{"formula": "Ba3Ti2S6", "sg": "I4/mmm", "xc": "MACE-MPA-0 (machine-learned potential)", "lowest optical phonon frequency at Γ (imaginary shown as negative) [1/cm]": 43.06}
{"formula": "tetragonal Nb3Mo2Rh", "sg": "P4/mmm", "xc": "rev-vdW-DF2", "enthalpy of formation [eV/atom]": -0.21}
{"formula": "orthorhombic KLu2F7", "sg": "Cmmm", "xc": "MS-PBEl", "enthalpy of formation [eV/atom]": -3.73}
{"formula": "tetragonal Ca2La4In2SO", "sg": "I4/mmm", "xc": "r²SCAN+D3(BJ)-ATM", "theoretical bandgap energy [eV]": 0.00}
{"formula": "rhombohedral ordered AgIn0.5Ga0.5O2", "sg": "R-3m", "case": "1:1 superlattice", "xc": "PBEsol", "Voigt–Reuss–Hill shear modulus [GPa]": 36.39, "modulus of elasticity (Hill average) [GPa]": 100.2, "elastic tensor component C11 [GPa]": 187.2, "elastic tensor component C12 [GPa]": 84.66, "elastic tensor component C13 [GPa]": 89.42, "elastic tensor component C33 [GPa]": 377.0}
{"formula": "NbVAu2", "sg": "P4/mmm", "xc": "PBEsol", "V/N [Å³/atom]": 15.9}
{"formula": "rhombohedral HfSn3S7Se", "sg": "R3m", "xc": "PET-OMat-S (machine-learned potential)", "remark": "without LO-TO splitting", "highest phonon wavenumber at q = 0 (without LO–TO splitting) [1/cm]": 315}
{"formula": "monoclinic Sr5AsP7", "sg": "Cm", "xc": "HSE06", "theoretical Eg (direct) [eV]": 1.903}
{"formula": "2H-GaAs", "case": "biaxial ε∥ = +3%, (11-20) plane", "xc": "PET-OMAD-S+D3(BJ) (machine-learned potential)", "remark": "without LO-TO splitting", "highest phonon wavenumber at q = 0 (without LO–TO splitting) [1/cm]": 255, "measured": "GaAs (P63mc): highest zone-centre phonon = 267 cm⁻¹ (nanostructure, Raman scattering at room temperature)"}
{"formula": "orthorhombic Sr2MgGa7", "sg": "C222", "xc": "PBEsol", "transverse elastic wave velocity in the polycrystal [km s⁻¹]": 2.431, "Debye temperature ΘD from the average sound velocity [K]": 291.2}
{"formula": "defect chalcopyrite MnGa2S4", "case": "biaxial ε∥ = +3%, (001) plane", "xc": "DD-r²SCANH", "net magnetization [μB/atom]": 0.71}
{"formula": "tetragonal ZnHfN2", "sg": "I-42d", "xc": "HSE06", "theoretical bandgap energy [eV]": 3.25}
{"formula": "cubic AgInC4N4", "sg": "P-43m", "xc": "LDA", "lowest optical phonon frequency at Γ (imaginary shown as negative) [1/cm]": 25.65, "average high-frequency dielectric constant": 2.425, "zero-frequency electronic refractive index (directional average)": 1.557, "birefringence (ne − no)": 0.000}
{"formula": "orthorhombic SrCa2O3", "sg": "Immm", "xc": "r²SCAN+D4", "electron band mass [m₀]": 0.41}
{"formula": "hexagonal TiSn", "sg": "P6_3/mmc", "xc": "HSE06", "DOS within ~0.2 eV of EF [states/eV per atom]": 0.336, "Fermi velocity averaged over the Fermi surface [10⁵ m/s]": 4.245}
{"formula": "tetragonal Ta2MoCo", "sg": "P4/mmm", "xc": "BEEF-vdW", "remark": "without LO-TO splitting", "highest phonon wavenumber at q = 0 (without LO–TO splitting) [1/cm]": 248}
{"formula": "PbSi8C", "sg": "R3m", "xc": "r²SCAN", "lowest optical phonon frequency at Γ (imaginary shown as negative) [1/cm]": 44.46}
{"formula": "La2Zr2O5Te2", "sg": "I4/mmm", "xc": "MACE-MPA-0+D3(BJ) (machine-learned potential)", "remark": "doubtful: it relaxed to a cell whose proportions differ from the given one's by over 8%", "lowest optical phonon frequency at Γ (imaginary shown as negative) [1/cm]": 47.35}
{"formula": "BaSr3Ni4Si4", "sg": "I4mm", "case": "at 4 GPa", "xc": "r²SCAN", "DOS within ~0.4 eV of EF [states/eV per atom]": 0.659}
{"formula": "HfSn3S3Se5", "sg": "P3m1", "xc": "rVV10", "elastic tensor component C33 [GPa]": 34.98, "elastic tensor component C44 [GPa]": 8.88, "Hill-averaged Poisson ratio": 0.269, "harmonic mean of the directional hole effective masses [m₀]": 0.803}
{"formula": "tetragonal RbAgTe", "sg": "P4/nmm", "xc": "TPSSh", "theoretical Eg (direct) [eV]": 1.533}
{"formula": "trigonal Co2AlGe2", "sg": "P-3m1", "xc": "PBEsol", "lowest optical phonon frequency at Γ (imaginary shown as negative) [1/cm]": 151.7}
{"formula": "monoclinic Li2CdSnSe2Te2", "sg": "C2", "xc": "r²SCAN+rVV10", "enthalpy of formation [eV/atom]": -0.77}
{"formula": "rhombohedral In2B3P3As2", "sg": "R3m", "xc": "PBEsol", "enthalpy of formation [eV/atom]": 0.04}
{"formula": "tetradymite (Bi2Te2S)", "sg": "R-3m", "case": "uniaxially strained by -1% along [11-20]", "xc": "TM", "theoretical bandgap energy [eV]": 0.47, "measured": "unstrained Bi2Te2S (R-3m): band gap = 0.22 eV (polycrystal, from the Seebeck coefficient against temperature)"}
{"formula": "tetragonal Y2Sc2Si2N", "sg": "I4/mmm", "xc": "HSE06", "theoretical bandgap energy [eV]": 0.00}
{"formula": "trigonal FrLi3S2", "sg": "P-3m1", "case": "biaxial ε∥ = +1%, (10-10) plane", "xc": "r²SCAN", "V/N [Å³/atom]": 34.1}
{"formula": "hexagonal NbRuCu", "sg": "P6_3/mmc", "case": "constrained to the NbRuIr lattice", "xc": "HSE06", "theoretical bandgap energy [eV]": 0.00}
{"formula": "beta-Sn", "case": "-3.6% [100] uniaxial strain, lateral dimensions fixed", "xc": "HSE12s", "lowest optical phonon frequency at Γ (imaginary shown as negative) [1/cm]": 50.67}
{"formula": "tetragonal Cs5AuO2Se", "sg": "P4/mmm", "case": "constrained to the Cs5AuO2Te lattice", "xc": "r²SCAN", "lowest optical phonon frequency at Γ (imaginary shown as negative) [1/cm]": 26.34}
{"formula": "rhombohedral ordered Sr2AsBr0.5I0.5", "sg": "R-3m", "xc": "HISS", "Debye temperature ΘD from the average sound velocity [K]": 210.6}
{"formula": "hexagonal TiO", "sg": "P-62m", "case": "under biaxial strain of +4.5% in the (0001) plane, other dimensions fixed", "xc": "MN15-L", "DOS within ~0.2 eV of EF [states/eV per atom]": 0.118}